HSE06 run on AgCdAlTe3 (Cm), (010) surface, 6.6 Å film finished: theoretical direct gap E_g,dir = 1.962 eV
HSEsol run on Hf3N4 (C2/m), (001) surface, 16.2 Å film finished: theoretical direct gap E_g,dir = 2.121 eV; vs observed: bulk Hf3N4 (cubic Th3P4 type, I-43d): band gap 1.8 eV (nearly direct; spectroscopy combined with theory, soft X-ray spectroscopy)
r2SCAN+D4 run on ordered Cd₀.₅Zn₀.₅S₀.₅Se₀.₅ (Pmn2₁, orthorhombic) finished: theoretical direct gap E_g,dir = 1.742 eV; vs observed: Cd0.5Zn0.5S0.5Se0.5 (wurtzite, P63mc): band gap 2.45 eV (film, 300 K, optical transmission)
HISS run on CoAlCl6 (C2) finished: theoretical direct gap E_g,dir = 4.218 eV, hole eff. mass (directional harmonic avg.) = 1.741 m_0
HISS+SOC run on cesium gold selenide CsAuSe₃ (C2/c, monoclinic), (001)-oriented surface, 10.6 Å film finished: theoretical direct gap E_g,dir = 2.735 eV
HSE06 run on potassium copper chloride KCuCl₂, (11-20) film, about 10 Å thick (on the ordered crystal's own axes), with Rb for the outermost K finished: theoretical direct gap E_g,dir = 4.770 eV
HSE06 run on calcium vanadium nitride Ca₃VN₃ (Cmcm, orthorhombic) finished: theoretical direct gap E_g,dir = 1.880 eV
HSE06 run on RbSbF₃Br (P1̄, triclinic) finished: theoretical direct gap E_g,dir = 4.970 eV
LDA run on strontium silver sulfide SrAg₂S₂ (P3̄m1, trigonal), (0001)-oriented surface, 20.7 Å film finished: theoretical direct gap E_g,dir = 0.527 eV
HSE06 run on ordered CdS₀.₄Te₀.₆(100) surface (Imm2, orthorhombic), 4.4 Å film finished: theoretical direct gap E_g,dir = 2.897 eV
HISS run on Ba₂ZnNAs(010) surface (P2₁/m, monoclinic), 4.1 Å film finished: theoretical direct gap E_g,dir = 1.470 eV
HISS run on trigonal lithium hexafluorozirconate(112̄0) surface, 7.5 Å film finished: theoretical direct gap E_g,dir = 7.493 eV